{"compound": "tetragonal HfZrO4", "space_group": "No. 119", "system": "[110]–[001] shear strain: +4.5%", "method": "DFT (PBEsol)", "lowest optical phonon at the zone centre (negative if imaginary) [cm⁻¹]": 125.5, "mean electronic relative permittivity": 4.337, "long-wavelength refractive index (mean over directions)": 2.083}
{"compound": "monoclinic Al7P3As4", "space_group": "No. 5", "method": "DFT (PBE)", "lattice constant a [Å]": 12.59, "lattice constant b [Å]": 5.634, "lattice constant c [Å]": 8.907, "density [g/cm³]": 3.088, "mean distance to the nearest neighbour [Å]": 2.414, "β of the conventional cell [°]": 98.16}
{"compound": "hexagonal WMoTe4", "space_group": "No. 187", "method": "rev-vdW-DF2", "lattice constant a [Å]": 3.535, "lattice constant c [Å]": 14.09, "density [g/cm³]": 8.606, "mean distance to the nearest neighbour [Å]": 2.734, "shortest distance from W to its first shell of neighbours [Å]": 2.737, "longest distance from W to its first shell of neighbours [Å]": 2.737}
{"compound": "tetragonal Sr2ZrSnO6", "space_group": "No. 87", "method": "MACE-MPA-0+D3(BJ) (machine-learned potential)", "volume [Å³/atom]": 13.8}
{"compound": "cubic ScPb2SbS6", "space_group": "No. 225", "method": "PET-MAD-S 1.6 (machine-learned potential)", "volume [Å³/atom]": 23.9}
{"compound": "Hf2TiWO8", "space_group": "Pmmm", "system": "+1.6% uniaxial strain along [100]", "method": "DFT (PBEsol)", "magnetic moment [μB/atom]": 0.08}
{"compound": "tetragonal NaSrGa6", "space_group": "No. 123", "method": "r2SCAN+D3(BJ)", "density of states within about 0.2 eV of the Fermi level [states/eV per atom]": 0.390}
{"compound": "trigonal HfTi4Se10", "space_group": "No. 164", "system": "3 GPa", "method": "GFN1-xTB (tight binding)", "remark": "doubtful: it relaxed to a cell whose proportions differ from the given one's by over 8%", "density of states within about 0.4 eV of the Fermi level [states/eV per atom]": 0.938}
{"compound": "orthorhombic NbFeB", "space_group": "No. 69", "method": "PET-OMat-S (machine-learned potential)", "volume [Å³/atom]": 11.5, "experiment": "NbFeB (P-62m): volume = 11.22 Å³/atom (diffraction)"}
{"compound": "cubic NaLiSe", "space_group": "No. 216", "system": "-2.25% (001) biaxial strain, out-of-plane dimension fixed", "method": "DFT (PBE)", "static dielectric constant": 7.9}
{"compound": "RuIr", "space_group": "Pm-3m", "method": "DFT (PBE)", "formation energy [eV/atom]": 0.59}
{"compound": "orthorhombic TaMoN2", "space_group": "No. 25", "method": "MACE-MPA-0 (machine-learned potential)", "bulk modulus [GPa]": 418}
{"compound": "trigonal PbCdSe2", "space_group": "No. 156", "method": "r2SCAN meta-GGA", "lattice constant a [Å]": 4.359, "lattice constant c [Å]": 8.199, "density [g/cm³]": 5.877, "mean distance to the nearest neighbour [Å]": 2.728}
{"compound": "trigonal CaGaGeH", "space_group": "No. 156", "system": "biaxially strained by +2% in the (0001) plane", "method": "DFT-LDA", "lowest optical phonon at the zone centre (negative if imaginary) [cm⁻¹]": 146.1}
{"compound": "c-BP", "method": "rev-vdW-DF2", "calculated band gap [eV]": 1.30, "experiment": "band gap = 2.0 eV (300 K)"}
{"compound": "CrPO4", "system": "sheet", "method": "DFT (PBE)", "remark": "doubtful", "largest spin moment on one atom [μB]": 2.735}
{"compound": "tetragonal Al2CoCu", "space_group": "No. 123", "method": "DFT (PBE)", "density of states within about 0.2 eV of the Fermi level [states/eV per atom]": 0.483, "mean Fermi velocity [10⁵ m/s]": 4.375}
{"compound": "tetragonal PtTe", "space_group": "No. 131", "method": "SCAN", "density of states within about 0.2 eV of the Fermi level [states/eV per atom]": 0.087}
{"compound": "Pb2ZrSnO6", "space_group": "I4/m", "system": "at 16 GPa", "method": "DFT (PBEsol)", "volume [Å³/atom]": 12.6}
{"compound": "2H-WS2", "space_group": "No. 194", "method": "HSE06@PBE", "calculated band gap [eV]": 1.47, "experiment": "band gap = 1.35 eV (indirect, bulk)"}
{"compound": "cubic LiPbTiH6", "space_group": "No. 216", "system": "biaxially strained by +2% in the (001) plane", "method": "AM05", "density of states within about 0.2 eV of the Fermi level [states/eV per atom]": 0.431, "spin polarisation near the Fermi level [%]": 46.93, "largest spin moment on one atom [μB]": 0.283}
{"compound": "monoclinic Lu2Si2O7", "space_group": "No. 11", "method": "r2SCAN meta-GGA", "formation energy [eV/atom]": -3.47}
{"compound": "hexagonal Ga2SeS", "space_group": "No. 186", "method": "PBE+D3(BJ)", "formation energy [eV/atom]": -0.63}
{"compound": "orthorhombic SnGeS3Se", "space_group": "No. 46", "method": "PW91", "remark": "doubtful: the gap is so narrow that the bands may be crossed or inverted", "calculated band gap [eV]": 0.14}
{"compound": "trigonal Hf2VO6", "space_group": "No. 164", "method": "r2SCAN meta-GGA", "density of states within about 0.2 eV of the Fermi level [states/eV per atom]": 0.301, "spin polarisation near the Fermi level [%]": 100, "largest spin moment on one atom [μB]": 1.119}
{"compound": "Mg4S2SeTe", "space_group": "P3m1", "system": "-4.5% biaxial strain in the (0001) plane, other dimensions held", "method": "DFT (PBE)", "lowest optical phonon at the zone centre (negative if imaginary) [cm⁻¹]": 26.25}
{"compound": "trigonal Rb4TiPtBr12", "space_group": "No. 164", "system": "biaxially strained by +0.8% in the (0001) plane", "method": "DFT (PBEsol)", "calculated band gap [eV]": 1.30}
{"compound": "trigonal Mg6S3SeTe2", "space_group": "No. 156", "method": "DFT-LDA", "electron effective mass [m_e]": 0.20}
{"compound": "rhombohedral ScIn2GaO6", "space_group": "No. 146", "method": "DFT-LDA", "lowest optical phonon at the zone centre (negative if imaginary) [cm⁻¹]": 140.9}
{"compound": "Mg2ZnO3", "space_group": "C2/m", "system": "-0.75% biaxial strain in the (001) plane", "method": "DFT (PBE)", "volume [Å³/atom]": 9.7}
{"compound": "rhombohedral In3Al2N5", "space_group": "No. 160", "method": "DFT (PBE)", "calculated band gap [eV]": 0.40, "experiment": "Al0.40In0.60N (alloy, P63mc): optical gap = 2.3 eV (film, 298 K, apparent gap, high residual carrier concentration, optical transmittance)"}
{"compound": "GeBiScTe4", "system": "freestanding sheet", "method": "DFT (PBEsol)", "remark": "doubtful", "electron affinity [eV]": 4.79}